r²SCAN predicts that NbMoW$_5$ (No. 8) (-3% biaxial strain in the (001) plane) has a maximum first-shell Nb–neighbour separation r$_{max}$ of 2.869 angstrom and a strain perpendicular to the (001) plane of 3.255 %. PET-MAD-S 1.6 (machine-learned potential) gives Ag$_3$Pd$_3$Sn$_2$ (No. 160) a lowest zone-center optical phonon frequency (negative if imaginary) of 45.37 1/cm. BEEF-vdW gives Cs$_2$LiMnI$_6$ (No. 164) a ΔE$_f$ of -1.26 eV/atom. GGA-PBEsol predicts that Fe$_7$InAl$_4$ (No. 164) has a volume of 12.5 A^3/atom. HLE17 predicts that YBr3 (R-3) has a harmonic mean of the directional hole effective masses of 2.591 m₀. DD-RSH-CAM gives CaTiN$_2$ (No. 122) a calculated band gap of 4.23 eV. GGA-PBEsol gives Ge$_2$STe (No. 26) a calculated lowest direct bandgap of 0.654 eV. TM predicts that NaYPo$_2$ (No. 166) has a ΔE$_f$ of -1.10 eV/atom. r²SCAN predicts that Sn$_2$Pb$_3$Si$_3$ (No. 38) (+1.5% biaxial strain in the (001) plane) (remark: doubtful: the k-mesh, or the interpolation on it, may be too coarse) has a DOS near E$_F$ (about ±0.2 eV) of 0.127 states/eV per atom. MACE-MPA-0 (machine-learned potential) predicts that Li$_2$Ba$_7$Cd$_2$P$_{12}$O$_{40}$ (No. 2) has a volume of 15.1 A^3/atom. r²SCAN gives Hf$_2$CN (No. 12) (at 3 GPa) a 589 nm reflectivity of 44.36 %, a real part of the complex refractive index at 589 nm of 0.944, a 589 nm extinction coefficient of 1.734, a real part of the complex refractive index at 193 nm of 2.524 and a 193 nm extinction coefficient of 1.769. r²SCAN predicts that monoclinic CsZn₂I₅ (C2, monoclinic) (remark: doubtful) has a harmonic mean of the directional hole effective masses of 1.064 m₀. GGA-PBEsol gives In2BAl2P5 (I-4m2) an aggregate shear-wave velocity V$_S$ of 3.395 km s⁻¹ and an elastic Debye temperature θ$_D$ of 413.7 K. r²SCAN predicts that InFeTa$_2$O$_8$ (No. 8) has a largest atomic spin magnetic moment of 4.141 Bohr magnetons. r²SCAN predicts that SrZrSeO$_6$ (No. 149) has an average electron effective mass of 0.60 m₀. rigid-ion Morse (force field) predicts that Ba$_6$SnO$_8$ (No. 225) has a shear modulus (VRH average) of 32.58 GPa, a Young's modulus E in the Hill approximation of 82.29 GPa, a C$_{11}$ of 117.9 GPa, a C$_{12}$ of 27.81 GPa, a C$_{44}$ of 26.17 GPa and an isotropic Poisson ratio (VRH) of 0.263. MS-B86bl gives B5Al3N4As4 (R3m) (remark: doubtful: it includes the strain energy of another functional's geometry) a ΔE$_f$ of -0.12 eV/atom. TASK gives scheelite-type LuVO$_4$ (No. 88) a calculated lowest direct bandgap of 3.258 eV. Experimentally, LuVO4 (I41/amd) has an optical gap of 3.76 eV (at an unstated temperature, by optical absorption, on a single crystal). optB88-vdW predicts that Y$_2$Cu$_2$O$_5$ (No. 84) (remark: doubtful: it includes the strain energy of another functional's geometry) has a ΔE$_f$ of -2.57 eV/atom. When Y2Cu2O5 (Pna21) is measured, the formation enthalpy is -2210 kJ/mol (powder, 298.15 K). GGA-PBEsol gives Mg$_2$MnN$_3$ (No. 2) (-3% uniaxial strain along [001], other dimensions held) (remark: doubtful: the gap is so narrow that the bands may be crossed or inverted) a calculated band gap of 0.08 eV. r²SCAN gives ZrZnPbAl (No. 47) (-0.8% biaxial strain in the (001) plane) a volume of 19.5 A^3/atom. HSE predicts that Mg$_2$ZnHgSSe$_3$ (No. 6) (at 4 GPa) has a lattice parameter a of 6.615 angstrom, a b-axis length of 4.061 angstrom, a c-axis lattice parameter of 7.072 angstrom, a calculated density of 5.101 g/cc, a nearest-neighbor distance averaged over all atoms of 2.426 angstrom and a minimum distance from S to its nearest neighbors of 2.398 angstrom. r²SCAN predicts that Ba$_5$Se$_4$Te (No. 87) has a harmonic mean of the directional hole effective masses of 0.518 m₀. r²SCAN gives Sn2AsTeSe3 (C2) a volume of 28.8 A^3/atom. MACE-MPA-0 (machine-learned potential) predicts that Mg$_3$ZnV$_2$O$_8$ (No. 166) (+2.4% uniaxial strain along [0001]) has an E$_{strain}$ of 3.848 meV per atom and a uniaxial stress σ (positive in tension) of 4.773 GPa. MS-B86bl gives PdAl$_2$ (No. 225) (at 16 GPa) a DOS near E$_F$ (about ±0.2 eV) of 0.354 states/eV per atom and an average band velocity magnitude at E$_F$ of 11.09 10⁵ m/s. HSE gives monoclinic InNbO$_4$ a calculated band gap of 4.81 eV. r²SCAN predicts that In$_3$P$_2$Sb (No. 139) has a lattice parameter a of 4.060 angstrom, a c-axis lattice parameter of 17.03 angstrom, a calculated density of 6.247 g/cc, a nearest-neighbor distance averaged over all atoms of 2.729 angstrom, a minimum distance from Sb to its nearest neighbors of 2.871 angstrom and a maximum first-shell Sb–neighbour separation r$_{max}$ of 3.003 angstrom. HSEsol+SOC gives Sn$_3$N$_4$ (No. 62) an average electron effective mass of 0.14 m₀. HSE gives chalcopyrite CuBSe2 (I-42d) an onset energy of strong light absorption (abs. coeff. 10/μm) of 3.650 eV, a 589 nm reflectivity of 23.07 %, a real part of the complex refractive index at 589 nm of 2.848, a 589 nm extinction coefficient of 0.000, a real part of the complex refractive index at 193 nm of 2.104 and a 193 nm extinction coefficient of 1.838. GGA-PBEsol predicts that Ruddlesden-Popper Sr2HfO4 (I4/mmm) has a C$_{33}$ of 249.7 GPa, a C$_{44}$ of 62.90 GPa, an isotropic Poisson ratio (VRH) of 0.262, a polycrystalline longitudinal elastic wave velocity v$_l$ of 5.968 km s⁻¹, an aggregate shear-wave velocity V$_S$ of 3.392 km s⁻¹ and an elastic Debye temperature θ$_D$ of 455.3 K. DD-PBE0 gives HgGaCl4 (P-1) (+2.4% uniaxial strain along [100]) a calculated band gap of 5.10 eV.